Simulation summary

When barium cobalt niobate in P3̄m1, no. 164 is calculated with r2SCAN+U, the magnetic moment is 0.00 μB per atom. Experiment gives it a saturation moment per atom of 0.14 μB (powder, in a saturating field, 0.64 K, high-field VSM).
When Na2GaH5 in I-42d is calculated with DFT-r2SCAN, the K_0 is 14 GPa.
We ran r2SCAN+rVV10 on monoclinic arsenic(III) telluride and found that its V/N is 29.3 Å³ per atom. In the lab, As2Te3 (C2/m) shows a volume of 28.25 Å³/atom (diffraction).
When copper iron disulfide in I4̄2d, no. 122 is calculated with DFT-r2SCAN, the V/N is 18.0 Å³ per atom. Experimentally, CuFeS2 (I-42d) has a volume of 18.22 Å³/atom (diffraction).
When SmMnCoSiC in Amm2, no. 38 is calculated with DFT-r2SCAN, the ρ is 7.25 g/cm³, the energy above the lowest-energy combination of other phases is 34 meV/atom and the N(E_F) is 0.34 per eV per atom.
We ran DFT-HSE06 on CsAcMo2O8 in P-3m1 and found that its enthalpy of formation is -2.46 eV per atom.
When beryllium carbonate in P4₁22, no. 91 is calculated with DFT-r2SCAN, the ρ is 2.27 g/cm³, the energy above the lowest-energy combination of other phases is -50 meV/atom and the atomization energy per atom is 6.05 eV per atom.
We ran r2SCAN+rVV10 on nickel uranium fluoride (NiUF₆) in R3̄, no. 148 and found that its ρ is 6.09 g/cm³ and its atomization energy per atom is 5.33 eV per atom.
We ran DFT-r2SCAN on cesium chromium fluoride (CsCrF₃) in I4/mcm, no. 140 and found that its max. atomic moment is 3.05 Bohr magnetons, its magnetisation μ_0M is 0.00 T and its magnetic energy difference ΔE = E_other − E_FM (lowest-energy other order) is -10 meV per magnetic atom.
When Swarts reagent in Ama2, no. 40 is calculated with r2SCAN+D3, the computed VBM–CBM gap is 5.07 eV. In experiments on SbF3 (Ama2), the optical gap is 4.3 eV (UV-vis-NIR absorption edge).
When a (100)-oriented surface of sellaite (magnesium difluoride) is calculated with DFT-r2SCAN, the E_surf is 0.88 J/m2.
When rubidium indium tin selenide (RbInSn₂Se₆) in P1, no. 1 is calculated with DFT-r2SCAN, the V/N is 32.7 Å³ per atom.
We ran DFT-r2SCAN on berlinite (aluminum orthophosphate) in P3₁21, no. 152 and found that its V/N is 12.9 Å³ per atom. Measurements on AlPO4 (P3121) find a volume of 12.89 Å³/atom (diffraction).
We ran DFT-r2SCAN on MnRh2 in Pnma and found that its V/N is 13.7 Å³ per atom.
When EuSiF₆ in R3̄m, no. 166 is calculated with DFT-r2SCAN (remark: the magnetic order is undecided), the magnetic moment is 0.88 μB per atom.
We ran DFT-r2SCAN on cobalt fluoride (Co₂F₇) in P1, no. 1 and found that its enthalpy of formation is -1.90 eV per atom.
When NaGaH4 in I-4 is calculated with DFT-r2SCAN, the enthalpy of formation is -0.14 eV per atom.
We ran r2SCAN+rVV10 on caesium dicyanamide in P1, no. 1 and found that its K_0 is 31 GPa.
When HfPdGa5 in P4/mmm is calculated with DFT-r2SCAN, the K_0 is 108 GPa.
We ran DFT-r2SCAN on NaB₂CN in Pmmn, no. 59 and found that its enthalpy of formation is -0.65 eV per atom.
We ran DFT-r2SCAN on SrMg₂Rh₂ intermetallic in I4/mmm, no. 139 and found that its V/N is 21.0 Å³ per atom.
When Cs₂Hg₂I₅Br in P1, no. 1 is calculated with DFT-HSE06, the computed VBM–CBM gap is 3.05 eV.
When lanthanum telluride (La₂Te) in I4/mmm, no. 139 is calculated with r2SCAN+rVV10, the V/N is 31.8 Å³ per atom.
We ran r2SCAN+rVV10 on Ba₃HgSn₂ intermetallic in Pmn2₁, no. 31 and found that its ρ is 6.11 g/cm³, its energy above the lowest-energy combination of other phases is 116 meV/atom and its atomization energy per atom is 3.08 eV per atom.
We ran DFT-PBE on Ta₂VRu₃ intermetallic in Cmmm, no. 65 and found that its magnetic moment is 0.00 μB per atom.
When Ag3F8 in P-1 is calculated with r2SCANh, the max. atomic moment is 0.60 Bohr magnetons and the magnetisation μ_0M is 0.00 T.
When lanthanum nickel oxide (La₄Ni₃O₁₂) in R3̄, no. 148 is calculated with r2SCAN+U, the V/N is 11.4 Å³ per atom.
When Ca₂N₂(CN₂) in C2/m, no. 12 is calculated with DFT-r2SCAN, the ρ is 2.56 g/cm³, the energy above the lowest-energy combination of other phases is 16 meV/atom, the atomization energy per atom is 5.26 eV per atom and the N(E_F) is 0.18 per eV per atom.
We ran r2SCAN+rVV10 on KSrBi intermetallic in Pnma, no. 62 and found that its V/N is 41.0 Å³ per atom.
We ran mBJ on CsK₂Bi intermetallic in Fm3̄m, no. 225 and found that its computed TB-mBJ direct–fundamental bandgap difference ΔE_g is 0.00 eV.
We ran r2SCAN+rVV10 on MgPdF6 in R-3 and found that its V/N is 11.6 Å³ per atom. When it is measured, the volume is 12.06 Å³/atom (diffraction).
We ran DFT-HSE06 on potassium zinc sulfide (K₂ZnS₂) in Ibam, no. 72 and found that its computed VBM–CBM gap is 3.91 eV. Measurements on it find an optical gap of 3.9 eV (powder, diffuse reflectance).